Mn6AlGe (P4/mmm) | PET-OMat-S (machine-learned potential) (remark: not the ground state; doubtful: it relaxed to a cell whose proportions differ from the given one's by over 8%) | cell volume per atom 12.2 Å3/atom
ordered Al0.5In0.5N (R3m) | MACE-MPA-0 (machine-learned potential) | cell volume per atom 13.1 Å3/atom
Fe6CoPt (P4/mmm), -1.2% uniaxial strain along [110] | PBE | mean ε_trans 0.451 %
perovskite KNiF3 (Pm-3m) | r2SCAN (remark: doubtful) | cell volume per atom 12.4 Å3/atom
SnPbO3 (Amm2), (001) in-plane biaxial strain of -1.2% | CHGNet 0.3.0 (machine-learned potential) | cell volume per atom 14.2 Å3/atom; vs experiment: unstrained SnPbO3 (Fd-3m): volume 15.39 Å³/atom (diffraction)
TiPtSi (F222) | PBE | mean density of states in a window of roughly ±0.2 eV centred on EF 0.861 states/eV per atom
Ti2ZrSnO8 (I-4), -2.4% uniaxial strain along [001] | rigid-ion Morse (force field) | cell volume per atom 10.9 Å3/atom
ordered Hg0.5Zn0.5Te (P-4m2) | PBE | a-axis lattice constant 4.523 angstrom | c 6.457 angstrom | theoretical density 6.552 g/cm³ | nearest-neighbor distance averaged over all atoms 2.740 angstrom
ordered ScGa0.5Al0.5O3 (P-6m2) | r2SCAN | calculated lowest direct bandgap 3.980 eV
InBSb2 (P3m1), external pressure of 1.5 GPa | PBEsol | a-axis lattice constant 3.991 angstrom | c 7.121 angstrom | theoretical density 6.239 g/cm³ | nearest-neighbor distance averaged over all atoms 2.408 angstrom | shortest Sb–neighbor distance in the first coordination shell 2.263 angstrom | maximum first-shell Sb–neighbour separation r_max 2.396 angstrom
TiZnGa2 (P4/mmm) | r2SCAN | mean density of states in a window of roughly ±0.2 eV centred on EF 0.271 states/eV per atom | average electron speed at the Fermi level 7.001 10⁵ m/s
W2MoSi6 (C2/m) | SevenNet-l3i5 (machine-learned potential) | Hill shear modulus 98.48 GPa | E_VRH 256.3 GPa
Hf2Zr4CP5 (P3m1) | SevenNet-0 (machine-learned potential) (remark: without LO-TO splitting) | highest-frequency Γ mode without LO–TO splitting 427 cm-1
TaWMoN3 (P3m1), (0001) in-plane biaxial strain of +2% | PET-MAD-S 1.6 (machine-learned potential) | cell volume per atom 10.6 Å3/atom
FeCoB2 (Pmn21) | rSCAN | mean density of states in a window of roughly ±0.2 eV centred on EF 0.431 states/eV per atom | spin polarisation near the Fermi level -57.62 % | maximum local spin moment 1.716 μB
ordered MoS0.25Se1.75 (Pm), +2% [100] uniaxial strain, lateral dimensions fixed | LDA | calculated bandgap 0.72 eV
SbInNi2O6 (R3) | PBE | net magnetization 0.00 μB/atom
B4 MgSe, +3.6% shear deformation between [0001] and [11-20] | PBEsol | directional harmonic mean hole mass ⟨1/mh*⟩⁻¹ 0.524 mₑ | energy difference ΔE with respect to the unstrained lattice 1.449 meV atom⁻¹ | shearing stress 0.494 GPa
CuZn2Te3 (P3m1), external pressure of 2 GPa | PBE | cell volume per atom 27.0 Å3/atom
Nb2O5 (Pmmn) | LDA | cell volume per atom 13.6 Å3/atom; vs experiment: Nb2O5 (C2/c): volume 11.91 Å³/atom (diffraction)
LiC (Immm), under biaxial strain of +3% in the (010) plane, other dimensions fixed | PBE | calculated bandgap 3.40 eV
LiPd3 (Pm-3m), in the LiAu3 lattice | WC | calculated bandgap 0.00 eV
Cd4Zn2S5Te (P3m1) | vdW-DF-cx+U | average electron effective mass 0.11 mₑ
Ba2PbSnO6 (C2/m) | WC | calculated bandgap 0.31 eV